First-principles data

When a neutral missing N atom in CuHf$_4$N$_2$ in Cmcm is calculated with r2SCAN, the ΔM$_{tot}$ per vacancy is 0.00 μ_B. When BaCa11(O2)6F12 in P1 is calculated with r2SCAN, the net magnetic moment μ is 0.00 μB per atom. When orthoferrite YbFeO3 in Pnma is calculated with r2SCAN (remark: the magnetic order is undecided), the maximum local magnetic moment is 3.76 μ_B, the magnetization is 0.00 T and the energetic preference for ferromagnetism over the lowest-lying alternative ordering is -105 meV per magnetic atom. When it is measured, the saturation magnetisation is 0.0143 T (orthoferrite, weak net moment). When tritin tetroxide (Sn$_3$O$_4$) in P2$_1$/c is calculated with r2SCAN+rVV10, the compression modulus is 42 GPa. When Rb$_2$SiS$_3$ in C2/m is calculated with HSE06, the calculated smallest direct band-gap energy E$_g$,dir is 4.00 eV. We ran r2SCAN on the (110) surface of Ta2B in I4/m and found that its γ$_{surf}$ is 3.52 J/m2. When the (101) surface of Ag2CdGeTe3Se in P1 is calculated with r2SCAN, the γ$_{surf}$ is 0.26 J/m2. We ran a fit to the RPA's screening (on r2SCAN's bands) on cristobalite-type boron arsenate in I$\bar{4}$ and found that its screening wave vector is 1.41 Å⁻¹. When strontium zirconium selenide (SrZrSe$_3$) in Pnma is calculated with r2SCAN+rVV10, the compression modulus is 53 GPa. When BaGaAlS4 in P4/nbm is calculated with r2SCAN+rVV10, the compression modulus is 37 GPa. We ran r2SCANh on Bi$_8$Ge$_5$SiO$_{24}$ in I$\bar{4}$ and found that its cell volume per atom is 15.2 Å^3/atom. We ran PBEsol on L12 Pd$_3$Y and found that its cell volume per atom is 16.7 Å^3/atom. When Pd3Y (Pm-3m) is measured, the volume is 16.74 Å³/atom (diffraction). We ran r2SCANh on scrutinyite-type tin dioxide and found that its heat of formation is -1.85 eV/atom. Measurements on SnO2 (cassiterite, P42/mnm) find a formation enthalpy of -581 kJ/mol (298 K). When Zn$_{12}$Mg$_4$Te$_{15}$Se in Cm is calculated with HSEsol, the cell volume per atom is 28.8 Å^3/atom. We ran r2SCAN on Ni$_4$Si in I4/m (remark: the magnetic order is undecided) and found that its net magnetic moment μ is 0.00 μB per atom. We ran PBE0 on Ba8Sr23RhO32 in Pmmm (remark: the magnetic order is undecided) and found that its net magnetic moment μ is 0.02 μB per atom.